Computed values

| Crystal | Space group | Case | Functional | Result | observed |
|---|---|---|---|---|---|
| SrCaNb2O6 | P4/mmm | 2 + 2 superlattice | MACE-MPA-0 (machine-learned potential) | volume 13.4 Å³/atom | - |
| PuGa2 | P6/mmm, No. 191 | - | PBEsol | net moment 1.84 μB/atom | - |
| La2AgPb | Fm-3m, No. 225 | - | PBEsol | volume 28.8 Å³/atom | - |
| MgZnSbN3 | Cm, No. 8 | superlattice with 1/1 periodicity | HSE06 | volume 13.2 Å³/atom | - |
| Ta2Zr2In2AlGa | P4mm, No. 99 | superlattice with 3/3 periodicity | PET-OMAD-S (machine-learned potential) | energy of formation -0.23 eV/atom | - |
| B4SbAsP2 | Pm | 2 + 2 superlattice | MGGAC | calculated band gap 0.83 eV | - |
| BaCa2Zn2CdIn | R-3m, No. 166 | superlattice with 2/2 periodicity | HSEsol | calculated band gap 0.00 eV | - |
| MnB | I41/amd, No. 141 | - | HSE12 | density of states within about 0.4 eV of the Fermi level 0.205 states/eV per atom; spin polarisation near the Fermi level -20.67 %; largest spin moment on one atom 2.775 μB | - |
| BaAu3Ga | I4mm | - | r2SCAN | volume 23.6 Å³/atom | - |
| B1 KCl | - | - | AFQMC | bulk modulus 21 GPa | bulk modulus = 18.1 GPa (sylvite, single crystal, 298 K, adiabatic) |
| Li2Lu2Pd2SiGe | P3m1, No. 156 | superlattice with 3/3 periodicity | PBEsol | hole mass (harmonic mean over directions) 0.242 m_e; shear modulus (Hill average) 47.81 GPa; Young's modulus (Hill average) 124.8 GPa; Poisson's ratio (Hill average) 0.305; longitudinal speed of sound in a polycrystal 4.372 km/s; transverse speed of sound in a polycrystal 2.317 km/s | - |
| A-type Nd2O3 | - | - | OFR2 | largest spin moment on one atom 2.254 μB | ordered moment = 1.87 μB (for Nd, give or take 0.1, at 0.28 K, by neutron diffraction, on a polycrystal) |
| LaWFe | Imma, No. 74 | - | r2SCAN-L | density of states within about 0.4 eV of the Fermi level 1.101 states/eV per atom | - |
| FrCsPtH2 | P4/mmm, No. 123 | superlattice with 2/2 periodicity | r2SCAN | energy of formation -0.37 eV/atom | - |
| TiNi2Pt2 | P2/c, No. 13 | superlattice with 2/2 periodicity | PBEsol | net moment 0.16 μB/atom | - |
| CdZn2BiSb | P3m1, No. 156 | superlattice with 1/1 periodicity | PBEsol | energy of formation 0.08 eV/atom | - |